Computed values

Crystal, Space group, Case, Functional, Remark, Result, experimental value
Mn3Ni, P63/mmc, -, DFT (r2SCAN), -, shear modulus μ 65 GPa; tensile modulus 164 GPa, -
Mn6Zn2CN, P4/mmm, (201) surface, DFT (r2SCAN), -, surface energy 1.7 J/m^2, -
ScSb3Te6, R-3m, "V_Sc[0], at the Sc-rich extreme", r2SCAN+rVV10, -, formation energy E_f 4.6 eV, -
aluminum (Al), Fm-3m, non-spin-polarized, DFT (r2SCAN), -, atomic volume 16 Å³/atom, Al (Fm-3m): volume 16.41 Å³/atom (diffraction)
C15 CaPt2, -, -, r2SCAN+rVV10, -, density 12.91 g/cm³; energy above the lowest-energy combination of other phases -110 meV per atom; cohesive energy Ec 5.81 eV/atom; N(EF) 0.69 per eV per atom, -
kravtsovite (PdAg2S), -, (110) surface, RPBE, -, workfunction 4.1 eV, -
LuCrB4 (131) surface, Cmmm, non-spin-polarized, r2SCAN+rVV10, -, workfunction 4.3 eV, -
orthorhombic inverse perovskite Ca3SiO, Pnma, Ni_i, "the study of a defect (r2SCAN, against HSE06's band edges)", -, defect formation enthalpy at mid-gap EF under the growth conditions most favourable to the defect 1.19 eV; interstitial formation energy at mid-gap (elemental reference) 0.96 eV, -
Sc3RuC4, Immm, (101) surface, r2SCAN+rVV10, -, surface energy 2.4 J/m^2, -
Y15VSe16S16, P1, -, hybrid DFT (HSE06), -, calculated energy band gap 2.0 eV, -
Pd2B, Pnnm, -, DFT-PBEsol, -, incompressibility 200 GPa, -
FeNiCuGe2, P3m1, -, DFT (r2SCAN), -, density 7.89 g/cm³; energy above the lowest-energy combination of other phases 108 meV per atom; cohesive energy Ec 4.21 eV/atom; N(EF) 0.37 per eV per atom, -
NaSrAs (10-11) surface, P-62m, -, DFT (r2SCAN), may be polar, surface energy 0.7 J/m^2, -
elpasolite Cs2NaScBr6, Fm-3m, -, r2SCAN+rVV10, -, ΔHf -2.0 eV/atom, -
ordered CdTe0.2S0.8 (11-20) surface, R3m, -, r2SCAN+rVV10, -, ionization energy 5.7 eV, -
Cs2AsCl5, I4mm, -, hybrid DFT (HSE06), -, calculated energy band gap 4.1 eV, -
ordered BiSbTe1.5Se1.5, R3m, -, r2SCAN+D4, -, magnetization M 0.0 μB per atom, -
YCoSn (201) surface, Pnma, -, DFT (r2SCAN), -, workfunction 3.8 eV, -
LiMoN2, R3m, -, DFT (r2SCAN), -, incompressibility 166 GPa, -
Mg2HgS3, Fdd2, -, r2SCAN+rVV10, -, density 4.08 g/cm³; energy above the lowest-energy combination of other phases 56 meV per atom; cohesive energy Ec 3.42 eV/atom, -
ordered AgIn0.5Ga0.5Se2, I-4, -, hybrid DFT (HSE06), -, magnetization M 0.0 μB per atom, -
Pd2Bi, I4/mmm, -, DFT-PBEsol, -, ΔHf -0.3 eV/atom, -
TiCr3Al2C2, P3m1, -, DFT (r2SCAN), -, magnetization M 0.0 μB per atom, -
Ag2HgSnSe4, I-4, -, r2SCAN+rVV10, -, magnetization M 0.0 μB per atom, -